First-principles data

## BaSrHfZrO6 [P2/m, no. 10]
r²SCAN results
remark: doubtful
hole effective mass mh* harmonically averaged over directions: 1.280 m_0

## NiAl5 [C2/m, no. 12], uniaxially strained by -4.5% along [100]
LDA results
DOS near EF (about ±0.2 eV): 0.345 states/eV per atom

## Cd2SSe [P3m1, no. 156], biaxially strained by -1% in the (0001) plane
GGA-PBEsol results
unit cell dimension a: 4.173 Å
cell length c: 20.85 Å
D_calc: 5.322 g/cm3
mean distance to the closest neighbouring atom: 2.560 Å
shortest bond length from Cd to its first coordination sphere: 2.519 Å
first-shell Cd bond distance (max.): 2.633 Å

## Ga3PAs2 [I-4m2, no. 119]
GGA-PBE results
D_calc: 4.749 g/cm3
mean distance to the closest neighbouring atom: 2.443 Å
unit cell dimension a: 4.009 Å
cell length c: 16.97 Å
mean distance d_avg of the 4 nearest atoms from the Ga site: 2.453 Å

## SrCaTi2O6 [P4/mmm, no. 123]
MACE-MPA-0 (machine-learned potential) results
V/N: 12.0 Å³/atom

## InAlN2 [P3m1, no. 156], under uniaxial strain of +3% in the [0001] direction, other dimensions fixed
GGA-PBE results
ΔE vs. the undeformed cell: 10.24 meV/atom
tension-positive uniaxial stress: 8.620 GPa

## MgSn3 [Cmmm, no. 65], with the lattice vectors of MgIn3
GGA-PBEsol results
calculated E_gap: 0.00 eV

## HfCu2Al [P4mm, no. 99], with the lattice vectors of TiCu2Al
GGA-PBE results
DOS near EF (about ±0.2 eV): 0.545 states/eV per atom
average electron speed at the Fermi level: 4.660 10⁵ m/s

## CdZnO2 [P3m1, no. 156], biaxially strained by +1.5% in the (0001) plane
GGA-PBEsol results
unit cell dimension a: 3.433 Å
cell length c: 16.63 Å
D_calc: 6.158 g/cm3
mean distance to the closest neighbouring atom: 2.039 Å
shortest bond length from Zn to its first coordination sphere: 1.946 Å
first-shell Zn bond distance (max.): 2.051 Å

## W3MoS8 [Pmm2], -1.2% biaxial strain in the (010) plane
PBE+D3(BJ) results
first-shell Mo bond distance (max.): 2.398 Å
lattice strain Δd/d0 of the (010) planes: 0.423 %

## ScGd [Pm-3m, no. 221]
LDA results
remark: not the ground state
calculated E_gap: 0.00 eV

## Mg3Na2P2S [P4/mmm, no. 123], biaxially strained by -0.8% in the (001) plane
SevenNet-0 (machine-learned potential) results
remark: without LO-TO splitting
top zone-centre optical mode: 372 1/cm

## NaYbS2 [R-3m, no. 166], with the lattice vectors of NaYbSe2
r²SCAN results
remark: 4f levels left out
hole effective mass mh* harmonically averaged over directions: 0.575 m_0

## Mo4S2Se3Te3 [P3m1, no. 156]
PBE+D3(BJ) results
Voigt–Reuss–Hill shear modulus: 40.53 GPa
Young's modulus E in the Hill approximation: 97.38 GPa
C11: 175.0 GPa
C12: 37.51 GPa
C13: 13.88 GPa
C33: 67.45 GPa

## σ-Ta2Al [P42/mnm, no. 136], at 10 GPa
GGA-PBEsol results
DOS near EF (about ±0.4 eV): 0.596 states/eV per atom

## HfPt2SSe5, sheet, uniaxially strained by +2% along a shortest lattice vector, transverse dimensions unchanged
GGA-PBE results
remark: doubtful
ionisation energy: 5.61 eV

## 1T-Li2MnO2
GGA-PBE results
remark: doubtful: it includes the strain energy of another functional's geometry
heat of formation: -1.68 eV atom⁻¹

## L10 NiFe
GGA-PBE results
V/N: 11.4 Å³/atom
experiment: volume = 11.49 Å³/atom (diffraction)

## CoPtSi2 [Pmn21, no. 31]
PW91 results
DOS near EF (about ±0.2 eV): 0.216 states/eV per atom

## Ta3Zr2CrN6 [P3m1, no. 156]
LAK results
remark: doubtful: it includes the strain energy of another functional's geometry
heat of formation: -0.99 eV atom⁻¹

## InGa5P3As3 [Cm]
GGA-PBEsol results
hole effective mass mh* harmonically averaged over directions: 0.150 m_0

## CuSbCl4 [C2/m]
PBE+D3(BJ) results
heat of formation: -0.69 eV atom⁻¹

## AlB3N4 [Amm2, no. 38]
HSE06 results
calculated smallest direct gap: 4.229 eV

## cubic palladium diselenide
GGA-PBEsol results
DOS near EF (about ±0.4 eV): 0.562 states/eV per atom
Voigt–Reuss–Hill shear modulus: 22.97 GPa
Young's modulus E in the Hill approximation: 63.80 GPa
C11: 119.8 GPa
C12: 83.19 GPa
C44: 26.74 GPa

## Hg4ZnS5 [R3m, no. 160], biaxially strained by -2.4% in the (10-10) plane
MACE-MPA-0 (machine-learned potential) results
ΔE vs. the undeformed cell: 6.878 meV/atom
half-trace of the in-plane stress tensor (compression negative): -1.780 GPa

## V3P2Se3 [P-62m]
SevenNet-0 (machine-learned potential) results
V/N: 17.6 Å³/atom

## AlB3N2P2, sheet, -3% biaxial strain in its plane
GGA-PBEsol results
ΔE vs. the undeformed cell: 27.10 meV/atom
mean in-plane 2D stress (positive = tensile): -7.266 N/m

## LiGa [Fd-3m, no. 227]
LDA results
V/N: 14.0 Å³/atom
experiment: volume = 14.54 Å³/atom (diffraction)

## rock-salt PbSe [Fm-3m]
optB88-vdW results
bulk modulus B: 53 GPa
experiment: bulk modulus = 54.1 GPa (298 K)

## ScAl3O6 [Cm, no. 8]
PW91 results
hole effective mass mh* harmonically averaged over directions: 4.275 m_0

## WMoS3Te [P21/m, no. 11]
LDA results
hole effective mass mh* harmonically averaged over directions: 1.050 m_0

## In4PAs2Sb [Pmm2, no. 25]
GGA-PBE results
minimum optical phonon frequency ω_min at the Γ point (imaginary modes negative): 40.75 1/cm